Simulation summary

PBEsol gives IrCuAl6 [P-6m2] (at 7.5 GPa) a V/N of 14.5 Å³/atom. MS2 predicts that Ta3Al5 [P4/mmm] (remark: doubtful) has a density of states N(E) averaged over approximately EF ± 0.2 eV of 0.412 states/eV per atom. PBEsol gives BaMg2P2 [P-3m1] (+0.75% biaxial strain in the (0001) plane) a lowest ω_opt(Γ) (< 0 if imaginary) of 106.9 cm-1, a mean clamped-ion dielectric constant of 8.568 and a long-wavelength refractive index n∞ averaged over polarisation directions of 2.927. MACE-MPA-0 (machine-learned potential) gives Zn4Ga2O7 [P63/mmc] (-0.75% uniaxial strain along [11-20]) a V/N of 11.7 Å³/atom. CHGNet 0.3.0 (machine-learned potential) gives ordered Ga0.4Al0.6As [I-4m2] (-0.8% biaxial strain in the (001) plane) a V/N of 23.6 Å³/atom. PBEsol gives cubic SrTiO3 [Pm-3m] (-2% uniaxial strain along [110]) a V/N of 11.7 Å³/atom. In experiments on unstrained SrTiO3 (Pm-3m), the volume is 11.91 Å³/atom (diffraction). PET-OMat-S (machine-learned potential) predicts that Sr2Ag2CTe [P-6m2] has a V/N of 25.5 Å³/atom. PBE predicts that BeCd2ZnSe4 [Pm] has a hole eff. mass (directional harmonic avg.) of 0.275 m0. GW (G0W0@PBE) predicts that YScIn2N4 [Cm] has a calculated VBM–CBM gap of 1.70 eV. rev-vdW-DF2 gives alpha-argentic fluoride [Pbca] (+3% biaxial strain in the (001) plane, other dimensions held) a density of states N(E) averaged over approximately EF ± 0.4 eV of 0.502 states/eV per atom, an energy relative to the unstrained structure of 9.485 meV/atom and an average in-plane stress (tensile positive) of 3.863 GPa. LDA gives SrCoSO2 [P4/mmm] a calculated VBM–CBM gap of 0.00 eV. PBE+D3+SOC gives NaSnN [P63mc] (-2% uniaxial strain along [0001]) a calculated VBM–CBM gap of 1.07 eV.